Benchmark for stannite-type Cu2CoSnSe4

### Poisson's ratio
| source | value | notes |
|---|---|---|
| experiment | 0.3 | stannite, ceramic, 300 K, ultrasonic |
| r2SCAN meta-GGA | 0.32 | calculated |

### Density
| source | value | notes |
|---|---|---|
| experiment | 5.66 g/cm³ | tetragonal, calculated from X-ray cell |
| r2SCAN meta-GGA | 5.69 g/cm³ | calculated |
| DFT (PBE) | 5.59 g/cm³ | calculated |
| r2SCAN+rVV10 | 5.77 g/cm³ | calculated |
| DFT (PBEsol) | 5.889 g/cm³ | calculated |

### Lattice constant a
| source | value | notes |
|---|---|---|
| experiment | 5.668 Å | X-ray powder diffraction |
| experiment | 5.667 Å | tetragonal |
| experiment | 5.677 Å | stannite, powder XRD |
| experiment | 5.671 Å | tetragonal |
| r2SCAN meta-GGA | 5.661 Å | calculated |
| DFT (PBEsol) | 5.605 Å | calculated |

### Lattice constant c
| source | value | notes |
|---|---|---|
| experiment | 11.33 Å | 295 K, powder XRD |
| r2SCAN meta-GGA | 11.28 Å | calculated |
| DFT (PBEsol) | 11.03 Å | calculated |

### Longitudinal speed of sound
| source | value | notes |
|---|---|---|
| experiment | 3.754 km/s | stannite, ceramic, 97% dense, 300 K, ultrasonic |
| r2SCAN meta-GGA | 4.21 km/s | calculated |

### Volume
| source | value | notes |
|---|---|---|
| experiment | 22.72 Å³/atom | diffraction |
| r2SCAN meta-GGA | 22.64 Å³/atom | calculated |
| SevenNet-l3i5 (machine-learned potential) | 23 Å³/atom | calculated |
| PET-OMat-S (machine-learned potential) | 23.22 Å³/atom | calculated |
| DFT (PBEsol) | 21.78 Å³/atom | calculated |
| DFT (PBE) | 23.05 Å³/atom | calculated |
| r2SCAN+rVV10 | 22.31 Å³/atom | calculated |